Computed values

* Ti4S3Se5 in P3m1, No. 156: rev-vdW-DF2 density of states N(E) averaged over approximately EF ± 0.4 eV 0.302 states/eV per atom
* TaSbO5 in I4mm, No. 107, external pressure of 4 GPa: HSE06@PBE calculated band-gap energy 3.98 eV
* LaAg in Pm-3m: DFT (PBEsol) ρ 7.765 g/cm³, average distance from each atom to its closest neighbor 3.248 Å, lattice parameter a 3.751 Å, average La-site bond length (8 nearest neighbors) 3.248 Å; vs experiment: a = 3.76 Å (diffraction)
* Cd3SSeTe in Cc, No. 9: Stillinger-Weber (force field) bulk modulus B 51 GPa
* Ga2Al2N3Sb in Pm, -1.5% biaxial strain in the (001) plane: DFT (r2SCAN) average volume per atom 14.6 Å³/atom
* NiSi2 in Fm-3m, No. 225, ε_[001] = -1.5%, uniaxial: DFT (r2SCAN) density of states N(E) averaged over approximately EF ± 0.2 eV 0.271 states/eV per atom, ⟨vF⟩ 6.709 10⁵ m/s, E_strained − E_unstrained 0.802 meV atom⁻¹, σ (uniaxial, tension positive) -1.480 GPa
* CuAlSSe in R3m, No. 160: DFT (LDA) (remark: doubtful: the gap is so narrow that the bands may be inverted) hole effective mass (harmonic mean over directions) 0.305 mₑ
* tetradymite-type Sb2SeTe2 in R-3m, +3.6% uniaxial strain along [0001]: DFT (LDA) average volume per atom 30.1 Å³/atom; vs experiment: unstrained Sb2SeTe2 (R-3m): volume = 30.32 Å³/atom (302 K, diffraction)
* Cu2Cr2PAs in P4mm: revTPSS calculated band-gap energy 0.00 eV
* iridarsenite (IrAs2): HSE06@PBE calculated band-gap energy 1.46 eV; vs experiment: optical gap = 1.0 eV (300 K, direct, approximate)
* AlH3 in R-3c, +2% uniaxial strain along [0001], other dimensions held: DFT (r2SCAN) min. optical phonon freq. at Γ (imag. as negative) 320.7 cm-1
* Al3P2As in P3m1, No. 156, ε_[0001] = -3.6%, uniaxial: DFT (PBE) E_strained − E_unstrained 12.33 meV atom⁻¹, σ (uniaxial, tension positive) -5.009 GPa
* NbV4Ni4P4 in I4/m, No. 87: DFT (PBE) E_form -0.74 eV/atom
* Fe3Co2Ni in P4/mmm: MACE-MPA-0 (machine-learned potential) elastic stiffness c44 132.3 GPa
* Sr2RuSnO6 in C2/m, No. 12, biaxial ε∥ = +1%, (100) plane: DFT (PBE) longest center-to-vertex distance in the O coordination polyhedron 2.115 Å, out-of-plane strain ε⊥ for the (100) orientation -0.721 %
* Ta2TiVC4 in P2/m, No. 10: PET-OMAD-S (machine-learned potential) min. optical phonon freq. at Γ (imag. as negative) 108.2 cm-1
* t-ZrO2, ε_[001] = -0.5%, uniaxial: GW (G0W0@LDA) calculated minimum vertical band gap 5.841 eV; vs experiment: ZrO2 (tetragonal, P42/nmc): smallest direct gap = 5.87 eV (film, nanostructure, 5 nm layers in Al2O3 nanolaminate, Al2O3 absorption subtracted, optical transmission and reflection)
* In3Ga3Al2As8 in P3m1, No. 156: DFT (PBE) lattice parameter a 4.168 Å, unit-cell parameter c 27.52 Å, ρ 4.842 g/cm³, average distance from each atom to its closest neighbor 2.533 Å, minimum first-shell coordination distance d_min of Ga 2.503 Å, longest center-to-vertex distance in the Ga coordination polyhedron 2.541 Å
* Al5InN6 in P31m, No. 157: RPBE effective mass of electrons 0.28 mₑ
* NbTaB2 in P4/mmm, No. 123, fixed NbTaC2 cell: DFT (PBE) average distance from each atom to its closest neighbor 2.232 Å, average B-site bond length (6 nearest neighbors) 2.238 Å
* ZnSiO3 in Pnma: DFT (PBE) effective mass of electrons 0.32 mₑ
* Ge5Si3 in P3m1, No. 156: DFT (PBE) (remark: without LO-TO splitting) top zone-centre optical mode 459 cm-1
* GaB4N4P in R3m, No. 160: PET-OMat-S (machine-learned potential) (remark: without LO-TO splitting) top zone-centre optical mode 1184 cm-1
* K2Ag2SeTe in P4mm, No. 99: DFT (PBEsol) GH 13.63 GPa, Young's modulus (Voigt–Reuss–Hill average) 35.35 GPa, elastic stiffness c11 56.91 GPa, elastic stiffness c12 9.04 GPa, elastic stiffness c13 21.28 GPa